Calculated properties

TaRu (P4/mmm); DFT-r2SCAN; volume: 16 A^3/atom [experiment: volume 15.79 Å³/atom (diffraction)]
Sc2ZrRu3 (Cmmm); DFT-r2SCAN; volume: 17 A^3/atom
ZnB2O4 (I-4, #82); DFT-HSE06; volume: 8 A^3/atom
wurtzite LiF; DFT-r2SCAN; volume: 10 A^3/atom [experiment: LiF (Fm-3m): volume 8.17 Å³/atom (diffraction)]
Fe$_{3}$CoSi$_{4}$ (P1, No. 1); DFT-r2SCAN; volume: 11 A^3/atom
K2Ag (I4/mcm); DFT-r2SCAN; volume: 41 A^3/atom
Pb$_{4}$Zr$_{3}$TiO$_{12}$ (P2$_{1}$, No. 4); DFT-HSE06; volume: 14 A^3/atom
CsBa$_{2}$Pd$_{2}$Si$_{15}$ (R3, No. 146); DFT-r2SCAN; volume: 21 A^3/atom
YZrONS (P$\bar{3}$m1, No. 164); DFT-r2SCAN; volume: 15 A^3/atom
Cs$_{2}$LuGaO$_{4}$ (P1, No. 1); r2SCANh; volume: 21 A^3/atom
thortveitite-type In$_{2}$Ge$_{2}$O$_{7}$; DFT-HSE06; volume: 13 A^3/atom [experiment: volume 12.54 Å³/atom (diffraction)]
GeTe (Cmc2$_{1}$, No. 36); r2SCAN+rVV10; volume: 28 A^3/atom [experiment: GeTe (Fm-3m): volume 27.27 Å³/atom (diffraction)]
ScZr3CN3 (Pm-3m); DFT-r2SCAN; volume: 12 A^3/atom
coffinite (USiO$_{4}$); r2SCAN+U; volume: 13 A^3/atom [experiment: volume 12.77 Å³/atom (diffraction)]
K$_{6}$AlO$_{3}$ (P$\bar{1}$, No. 2); DFT-r2SCAN; volume: 39 A^3/atom
ScIrS3 (R-3); DFT-r2SCAN; volume: 19 A^3/atom
BaMgAsH (P4/nmm, No. 129); DFT-r2SCAN; volume: 23 A^3/atom
TiSn$_{2}$O$_{4}$ (P4$_{2}$/mbc, No. 135); DFT-HSE06; volume: 15 A^3/atom
YMgO$_{2}$F (R3m, No. 160); DFT-r2SCAN; volume: 13 A^3/atom
Ra$_{2}$ThPt$_{2}$Au$_{4}$ (P$\bar{3}$m1, No. 164); DFT-r2SCAN; volume: 27 A^3/atom
Mg3VO4 (R-3m); r2SCAN+U; volume: 9 A^3/atom
Sc$_{4}$Se$_{3}$S (Pm$\bar{3}$m, No. 221); r2SCAN+rVV10; volume: 20 A^3/atom
Li$_{4}$Al$_{3}$NbO$_{8}$ (R3m, No. 160); DFT-r2SCAN; volume: 8 A^3/atom
PrRe$_{4}$B$_{4}$ (P4$_{2}$/n, No. 86); DFT-r2SCAN; volume: 13 A^3/atom
Ni$_{3}$Sn (P6$_{3}$/mmc, No. 194); OFR2; volume: 12 A^3/atom [experiment: volume 12.89 Å³/atom (diffraction)]
K$_{2}$CuHgSiAs$_{3}$ (Pm, No. 6); r2SCAN+rVV10; volume: 29 A^3/atom
SnSb$_{2}$Te$_{4}$ (R$\bar{3}$m, No. 166); r2SCAN+rVV10; volume: 33 A^3/atom [experiment: volume 31.94 Å³/atom (diffraction)]
La$_{3}$CuO$_{6}$ (P2/m, No. 10); r2SCAN+U; volume: 15 A^3/atom
ZnSiAs2 (P-4m2); r2SCAN+rVV10; volume: 21 A^3/atom
V$_{13}$O$_{16}$ (Fmm2, No. 42); SCAN; volume: 10 A^3/atom
Cs$_{3}$SnPTe$_{2}$ (P2$_{1}$/c, No. 14); r2SCAN+rVV10; volume: 42 A^3/atom
Cu5NiGa2S8 (I-4m2); DFT-r2SCAN; volume: 18 A^3/atom